Calculations on beta-As$_2$Co$_2$O$_7$ (under 5 GPa) with optB88-vdW+U yield a magnetic moment per atom of 0.55 Bohr magnetons per atom. Calculations on Co$_3$W [I4/mmm, no. 139] with r2SCAN yield a magnetic moment per atom of 0.54 Bohr magnetons per atom. Calculations on CsCl-type AlFe with HISS yield a magnetic moment per atom of 1.29 Bohr magnetons per atom. Calculations on GeTi [P-6m2, no. 187] with MS-B86bl yield a magnetic moment per atom of 0.51 Bohr magnetons per atom. With HSE06, we obtain for Cl$_3$V [R-3c, no. 167] a magnetic moment per atom of 0.50 Bohr magnetons per atom. With AM05, we obtain for Zr2TiAuN [P4/mmm] (on the lattice of Zr2VAuN) a magnetic moment per atom of 0.08 Bohr magnetons per atom. Calculations on Co$_3$V$_2$ [I4/mmm, no. 139] with PBEsol+SOC yield a magnetic moment per atom of 0.37 Bohr magnetons per atom. Calculations on Cr2SiMoC4 [P3m1] (on the lattice of Ti2SiMoC4) with PBEsol yield a magnetic moment per atom of 0.50 Bohr magnetons per atom. With r2SCAN, we obtain for Au$_5$Mn [Cmmm, no. 65] a magnetic moment per atom of 0.75 Bohr magnetons per atom. With HSE12s, we obtain for DyRuSi$_3$ [I4mm, no. 107] a magnetic moment per atom of 1.01 Bohr magnetons per atom. With HSE06, we obtain for Ni4Au [C2/m] a magnetic moment per atom of 0.73 Bohr magnetons per atom. Measurements on CoMnO3 (ilmenite, R-3) find a saturation moment per atom of 0.144 μB (extrapolated to 0 K and infinite field). With r2SCAN, we obtain for CoMnO$_3$ [R3, no. 146] a magnetic moment per atom of 0.60 Bohr magnetons per atom. Calculations on EuSiZn [P6$_3$/mmc, no. 194] with r2SCAN yield a magnetic moment per atom of 2.34 Bohr magnetons per atom. Calculations on NiV [Pm-3m] (on the lattice of MoV) with PBEsol yield a magnetic moment per atom of 0.98 Bohr magnetons per atom. Calculations on NiTa [P4/mmm, no. 123] (with the lattice vectors of TaPt) with WC yield a magnetic moment per atom of 0.00 Bohr magnetons per atom. With HSE06, we obtain for MnRh2Ga [Fm-3m] (+1.5% uniaxial strain along [001], other dimensions held) a magnetic moment per atom of 1.20 Bohr magnetons per atom. Experiment gives FePt (P4/mmm) at ambient pressure a net moment of 1.7 μB/atom. Calculations on L10 FePt (under 6 GPa) with PBEsol yield a magnetic moment per atom of 1.58 Bohr magnetons per atom. With rVV10, we obtain for CuO$_2$SSi [Pmc2$_1$, no. 26] (under 2 GPa) (remark: doubtful: the k-mesh, or the interpolation on it, may be too coarse) a magnetic moment per atom of 0.08 Bohr magnetons per atom. With SCAN, we obtain for BCoFe [Ima2, no. 46] a magnetic moment per atom of 1.23 Bohr magnetons per atom. With BEEF-vdW, we obtain for Co$_3$Pd$_2$ [I4/mmm, no. 139] a magnetic moment per atom of 1.17 Bohr magnetons per atom. With HSE06, we obtain for MnCr2SnO6 [R3] a magnetic moment per atom of 0.10 Bohr magnetons per atom. With BEEF-vdW, we obtain for Ag$_2$BaMoS$_4$ [I222, no. 23] (remark: not the ground state) a magnetic moment per atom of 0.25 Bohr magnetons per atom. Calculations on magnesiocoulsonite (MgO$_4$V$_2$) (biaxial ε$_∥$ = +3%, (001) plane) with HSE06 (remark: not the ground state) yield a magnetic moment per atom of 0.57 Bohr magnetons per atom. Calculations on CrTaF6 [Fm-3m] with mBEEF yield a magnetic moment per atom of 0.51 Bohr magnetons per atom.